First-principles data

When PbCrF6 (R-3) is calculated with HSE06 hybrid DFT, the largest single-site spin moment (m_max) is 1.972 μ_B.

When RuCoPbO₆ (P312) (under 2 GPa) is calculated with HSE06 hybrid DFT, the largest single-site spin moment (m_max) is 1.771 μ_B.

We ran r2SCAN+D3(BJ) on CdI2-type VI₂ (uniaxial [1-100] strain of +1.5%) and found that its largest single-site spin moment (m_max) is 2.819 μ_B, its E_strain is 1.246 meV per atom and its σ_uniaxial (tensile > 0) is 0.824 GPa.

We ran DFT-LDA on CuSiO3 (Pmma) (-1% biaxial strain in the (001) plane) (remark: not the ground state) and found that its largest single-site spin moment (m_max) is 0.638 μ_B.

When CuBi₂VO₆ (C2/m) (fixed CuBi₂MnO₆ cell) is calculated with HISS, the largest single-site spin moment (m_max) is 0.834 μ_B.

We ran r2SCAN meta-GGA on VTe2 (P-6m2) (+2% biaxial strain in the (0001) plane, other dimensions held) and found that its largest single-site spin moment (m_max) is 1.251 μ_B.

When EuBi₂O₄I (P4/mmm) is calculated with HSE06 hybrid DFT, the largest single-site spin moment (m_max) is 5.994 μ_B.

We ran HSE06 hybrid DFT on layered LiCrO₂ and found that its largest single-site spin moment (m_max) is 2.613 μ_B. Measurements on it find an ordered moment of 2.68 μB (for Cr, give or take 0.13).

We ran EV93 on ScSbNi₂O₆ (R3) (ε_biax = -1.5% in the (11-20) plane, all other strains zero) (remark: not the ground state) and found that its largest single-site spin moment (m_max) is 1.602 μ_B. Measurements on unstrained ScSbNi2O6 (R3) find an ordered moment of 1.72 μB (for Ni, 4 K, neutron powder diffraction).

We ran DFT-LDA on NiZrF₆ (R-3m) (fixed PdZrF₆ cell) and found that its largest single-site spin moment (m_max) is 1.706 μ_B.

We ran DD-RSH-CAM on Mg₃NiO₄ (Pm-3m) (uniaxial [110] strain of +1.5%) and found that its largest single-site spin moment (m_max) is 1.820 μ_B.

When CaInVF₆ (P312) is calculated with DFT-LDA, the largest single-site spin moment (m_max) is 1.805 μ_B.